Calculated properties

VNi2O4F (I4_1/amd); r2SCAN+U; largest altermagnetic splitting: 0.38 eV; mean altermagnetic splitting: 0.079 eV; lead of the best altermagnetic order over the best other: 6.6 meV per magnetic atom
C40 VSi2 (P6_422); PBE; formation energy: -0.48 eV/atom [measured: formation enthalpy -112.4 kJ/mol (powder, high-temperature calorimetry)]
GaAuMn (P-62m); r2SCAN; bulk modulus: 109 GPa
Na2GeOsO6 (P21/c); r2SCAN; magnetic moment: 0.20 μB/atom
Mg2Pt2Sn (P4/mbm); r2SCAN; volume: 17.7 Å³/atom
Zr6SiSb2 (P-62m), species: H2, start: crystal; PBE; energy given off on taking up H2: 1.30 eV per molecule; mass that the first step takes up as H2: 0.53 %
Fe4Na6O9 (C2); r2SCAN; volume: 13.0 Å³/atom
MgSiTe3 (C2/m); r2SCAN+rVV10; calculated least direct gap: 1.28 eV
TlK6P3 (P1); r2SCAN+rVV10; magnetic moment: 0.00 μB/atom
Na4Tl3FeO8 (C2/m); r2SCAN+U; density: 7.23 g/cm³; energy above competing phases: 32 meV/atom
PtCr3 (Pm-3n); PBE; volume: 13.3 Å³/atom [measured: volume 13.08 Å³/atom (diffraction)]
Rb3Sb7 (R3c); HSE06; calculated least direct gap: 1.80 eV
CrLa2O2Br4 (P2_1); r2SCAN+U; density: 5.12 g/cm³
CdO2H2 (Cm); r2SCAN+D3; density: 4.95 g/cm³; energy above competing phases: -27 meV/atom [measured: density 4.81 g/cm³ (γ, monoclinic Im, powder, directly measured density, not X-ray)]
CaSiF6 (Fm-3m); G₀W₀@r2SCAN, before the exciton; calculated band gap by G0W0, before the exciton: 12.73 eV
TeSe2 (C2/m); r2SCAN+D4; density: 5.53 g/cm³; energy above competing phases: 25 meV/atom